We ran PBEsol on InAl2P2As (Cm) and found that its volume is 22.8 A^3/atom.
When Ga2InNAs2 (Imm2) is calculated with vdW-DF-C09, the volume is 20.4 A^3/atom.
When Li₂TeIBr₅ (Cm) (+2% [100] uniaxial strain) is calculated with PET-OMat-S+D3(BJ) (machine-learned potential), the volume is 28.8 A^3/atom.
We ran rVV10 on SiSSe (C2/m) (-3% (001) biaxial strain) and found that its volume is 25.0 A^3/atom.
When Zn₂Pt₃Nb (P4/mmm) is calculated with r²SCAN+SOC, the volume is 14.8 A^3/atom.
When ZrCu2In (Fm-3m) is calculated with r2SCAN, the volume is 16.3 A^3/atom. When ZrCu2In (Fm-3m) is measured, the volume is 16.15 Å³/atom (diffraction).
When Sn₃Cd₃Se₂Te₄ (C2/m) is calculated with PBEsol, the volume is 27.4 A^3/atom.
When PtRu₂W (P4/mmm) is calculated with BEEF-vdW, the volume is 14.8 A^3/atom.